{"formula": "Ga2GeN4Zn", "sg": "I-42m", "xc": "DFT-PBEsol", "computed Eg [eV]": 1.63, "experiment": "Ga2GeN4Zn (alloy, P63mc): band gap = 3.02 eV"}